Calculated properties

Formula, Symmetry, System, Functional, Remark, Result, experiment
HfW2MoN4, P-6m2, -, DFT-PBEsol, -, atomic volume 10.3 Å³/atom, -
Bi2Cr4O11, C2/m, -, PBE+U, -, heat of formation -1.87 eV per atom, -
PbCdSSe, R3m, -, rev-vdW-DF2, without LO-TO splitting, top zone-centre optical mode 203 1/cm, -
BiTaO4, I4_1/amd, -, DFT-PBEsol, -, density 8.027 g cm⁻³; average nearest-neighbour interatomic distance 1.939 angstrom; cell length a 7.453 angstrom; lattice parameter c 6.763 angstrom; minimum distance from Bi to any other atom 2.362 angstrom, BiTaO4 (phase not stated): density 9.149 g/cm³ (from XRD lattice parameters)
Si2GeO6, C2, +1.5% uniaxial strain along [100], rigid-ion Morse (force field), -, atomic volume 13.9 Å³/atom, -
Ta5N6, P6_3/mcm, uniaxial strain ε = +0.5% along [11-20], DFT-PBE, doubtful, D(E) averaged from about 0.4 eV below to about 0.4 eV above EF 0.280 states/eV per atom, -
ordered Cd0.5Hg0.5Se0.75Te0.25, Pm, -, DFT-PBE, -, calculated bandgap energy 0.00 eV, -
ordered In0.5Ga0.5As0.75Sb0.25, Pm, -, PET-MAD-S 1.6 (machine-learned potential), without LO-TO splitting, top zone-centre optical mode 238 1/cm, -
Cd2ZnS3, P3m1, -, DFT-HSE06, -, "calculated direct gap Eg,dir 2.249 eV", -
Ru4Cu3Al3, C2/m, -1.5% (001) biaxial strain, DFT-r2SCAN, -, atomic volume 12.8 Å³/atom, -
Cs2AuAsCl6, P4/mmm, -, DFT-PBEsol, -, density 4.511 g cm⁻³; average nearest-neighbour interatomic distance 2.716 angstrom; cell length a 5.036 angstrom; lattice parameter c 10.89 angstrom; mean distance d_avg of the 6 nearest atoms from the As site 2.502 angstrom, -
W, Im-3m, +2% biaxial strain in the (001) plane, GFN1-xTB (tight binding), -, atomic volume 17.4 Å³/atom, unstrained W (Im-3m): volume 15.85 Å³/atom (diffraction)
ordered Ge0.5Si0.5O2, C2, -, PET-MAD-S 1.6 (machine-learned potential), -, atomic volume 15.4 Å³/atom, -
Cd4Al6O12S, I-43m, -1% uniaxial strain along [111], DFT-PBE, -, electron effective mass 0.38 m_e, -
C, -, "nanosheet, uniaxial strain εyy = +4.8%, y in-plane and ⊥ shortest lattice vector", DFT-PBE, -, E_strained − E_unstrained 57.37 meV atom⁻¹; 2D uniaxial stress σ (positive in tension) 14.71 N/m, -
MgPbZn2Te4, P-4m2, -, DFT-PBE, without LO-TO splitting, top zone-centre optical mode 266 1/cm, -
ScBiRu2O6, R3, -, r2SCAN+rVV10, -, D(E) averaged from about 0.2 eV below to about 0.2 eV above EF 0.423 states/eV per atom; spin polarization ratio near the Fermi energy -93.78 %; maximum atom-resolved spin moment 0.619 Bohr magnetons, -
PbGe2SiTe5, Cm, -, GLLB-SC, doubtful: the gap is so narrow that the bands may be inverted, hole eff. mass (directional harmonic avg.) 0.207 m_e, -
DyPtBi, F-43m, -, AM05+U, -, magnetization M 1.64 Bohr magnetons per atom, -
In3Cu5O4, C2/m, -, SevenNet-0 (machine-learned potential), -, heat of formation -0.52 eV per atom, -
Sc2GaAl3N6, Cm, -, DFT-PBEsol, -, heat of formation -1.38 eV per atom, -
NaCl-type AgCl, -, +2% (001) biaxial strain, GFN1-xTB (tight binding), -, E_strained − E_unstrained 5.440 meV atom⁻¹; ⟨σ∥⟩ (tension positive) 1.876 GPa, -
ScPb2NbO6, Pmm2, -3% biaxial strain in the (010) plane, DFT-PBE, -, atomic volume 14.0 Å³/atom, -
TlPbI3, Pm-3m, -, revTPSS, -, "calculated direct gap Eg,dir 1.235 eV", TlPbI3 (Cmcm): band gap 2.3 eV